DFT results

According to DFT-PBEsol, tetragonal Ir$_8$CoRu [P4/m, tetragonal] has a computed band gap of 0.00 eV. According to r²SCANh, MgCdSTe [P3m1] has a computed band gap of 1.69 eV. At the DD-r²SCANH level, cristobalite-type AlPO4 [I-4] shows a computed band gap of 10.65 eV. When AlPO4 (phase not stated) is measured, the optical gap is 8.1 eV. According to DFT (r2SCAN), hexagonal YN [P6$_3$/mmc, hexagonal] has a computed band gap of 1.11 eV. When YN (Fm-3m) is measured, the band gap is 1.5 eV. At the hybrid DFT (HSE06) level, tetragonal ZnCN$_2$ [I$\bar{4}$2d, tetragonal] (-1.5% strain along [110], no Poisson relaxation) shows a computed band gap of 4.89 eV. Measurements on unstrained ZnCN2 (I-42d) find a band gap of 4.32 eV (indirect gap). At the hybrid DFT (HSE06) level, cubic Li$_3$Sb shows a computed band gap of 1.20 eV. As measured, it has a band gap of 1.25 eV (β). According to DFT (LDA), FeCo2Sb [I4/mmm] has a computed band gap of 0.00 eV. At the PBE0 level, tetragonal GaAl$_4$As$_2$Sb$_3$ [I$\bar{4}$m2, tetragonal] shows a computed band gap of 2.22 eV. At the revTPSS level, InAl4N2As3 [R3m] (on the lattice of InGa4N2As3) shows a computed band gap of 0.00 eV. At the r²SCAN0 level, Lu2S2BrI [Pmm2] shows a computed band gap of 4.48 eV. At the HSE12+SOC level, monoclinic ScGe$_2$SbSeS$_4$ [Cm, monoclinic] shows a computed band gap of 1.81 eV. According to HSEsol, rhombohedral Al$_3$B$_2$P$_3$As$_2$ [R3m, rhombohedral] ((0001)-plane biaxial strain: -0.75%) has a computed band gap of 0.82 eV.